DFT results

DFT-PBE predicts that a 2D sheet of Ca$_2$FeO$_3$Cl (+2% biaxial strain in its plane) has a mean distance to the nearest neighbour of 2.206 Å, a height between the outermost atoms of 11.72 Å, a shortest distance from Fe to its first shell of neighbours of 1.910 Å and a longest distance from Fe to its first shell of neighbours of 1.965 Å.

MACE-MPA-0 (machine-learned potential) gives monoclinic HgZn$_3$S$_2$Se$_2$ (Cm) (-0.75% uniaxial strain along [100]) a volume of 23.4 Å³/atom.

DFT-PBEsol gives hexagonal HfNbP$_2$ (P$\bar{6}$m2) a density of states within about 0.4 eV of the Fermi level of 0.430 states/eV per atom.

DFT-PBEsol predicts that trigonal SnZnO$_2$ (P3m1) has a density of 5.949 g/cm³, a mean distance to the nearest neighbour of 2.051 Å, a lattice constant a of 3.300 Å, a lattice constant c of 6.393 Å and a mean distance from the Sn site to its 4 nearest neighbours of 2.361 Å.

CHGNet 0.3.0+D3(BJ) (machine-learned potential) predicts that rhombohedral Mg$_2$SSe (R3m) has a volume of 24.0 Å³/atom.

DFT-PBEsol gives Ga2PAs (P-4m2) a bulk modulus of 77 GPa.

MS2 predicts that a sheet of CrSBr (-1.2% uniaxial strain in its plane, at right angles to a shortest lattice vector) has an ionization energy of 6.48 eV.

DFT-PBEsol predicts that hexagonal Ta$_3$Al$_3$C$_5$ (P6$_3$/mmc) (+1% uniaxial strain along [1-100]) has a calculated band gap of 0.00 eV.

DFT-PBEsol gives tetragonal Hf$_2$MoSi$_6$ (I4/mmm) (on the lattice of W2MoSi6) a density of states within about 0.2 eV of the Fermi level of 0.511 states/eV per atom.

DFT-r2SCAN gives a 2D sheet of GeSSe (+2.4% uniaxial strain in its plane, at right angles to a shortest lattice vector) a calculated band gap of 0.29 eV.

CHGNet 0.3.0 (machine-learned potential) gives BaPd2P2 (P4/mmm) (remark: without LO-TO splitting) a top optical phonon of 297 cm-1.

PET-OMat-S (machine-learned potential) gives Pb2SnTiO6 (Pmm2) (+4.5% shear strain between [100] and [010]) an energy relative to the unstrained cell of 7.235 meV/atom and a shear stress of 3.462 GPa.

DFT-r2SCAN gives cubic NbCd$_3$ (Pm$\bar{3}$m) a bulk modulus of 106 GPa.

DFT-PBEsol gives orthorhombic TiTaSiGe (Pmm2) a longest distance from Ta to its first shell of neighbours of 3.099 Å.

DFT-PBEsol predicts that rhombohedral MgZnO$_2$ (R$\bar{3}$m) (+0.5% uniaxial strain along [11-20]) has a static permittivity of 16.5.

PBE+U gives Fe2NiV6O18 (P-1) a volume of 11.8 Å³/atom.

DFT-PBEsol gives orthorhombic MnTe (Cmc2$_1$) (-0.75% uniaxial strain along [010]) a lattice constant a of 4.393 Å, a lattice constant b of 7.322 Å, a lattice constant c of 7.202 Å, a density of 5.234 g/cm³, a mean distance to the nearest neighbour of 2.652 Å and a shortest distance from Te to its first shell of neighbours of 2.652 Å. As measured, unstrained MnTe (α, NiAs type, P63/mmc) has a density of 6.14 g/cm³ (from older lattice constants, X-ray lattice constants).

DFT (LDA) predicts that cubic AgCu$_2$Ti (F$\bar{4}$3m) has a volume of 13.6 Å³/atom.

DFT-PBE predicts that orthorhombic Hf$_2$ZrSnO$_8$ (Pmm2) has a calculated band gap of 2.64 eV.

WC gives tetragonal MgMnGe (P4/nmm) a density of states within about 0.2 eV of the Fermi level of 0.567 states/eV per atom, a spin polarisation near the Fermi level of -23.72 % and a largest spin moment on one atom of 2.094 μB. Experiment gives MgMnGe (P4/nmm) an ordered moment of 3.3 μB (powder, for Mn, 2 K, neutron diffraction).

DFT-PBE gives orthorhombic TiWO$_5$ (Amm2) (+1.2% biaxial strain in the (010) plane) a lattice constant a of 3.832 Å, a lattice constant b of 3.801 Å, a lattice constant c of 13.00 Å, a density of 5.467 g/cm³, a mean distance to the nearest neighbour of 1.905 Å and a shortest distance from W to its first shell of neighbours of 1.824 Å.

DFT-PBE predicts that orthorhombic Sr$_2$Bi$_2$O$_4$BrCl (Amm2) (-1.5% biaxial strain in the (001) plane) has a volume of 21.2 Å³/atom.

DFT-PBEsol predicts that rhombohedral Ga$_3$Pb$_2$S$_2$ (R$\bar{3}$m) has a volume of 21.8 Å³/atom.

DFT-PBE predicts that orthorhombic MnCoPd$_2$ (Pmmm) has a density of states within about 0.4 eV of the Fermi level of 1.080 states/eV per atom and a largest spin moment on one atom of 3.713 μB.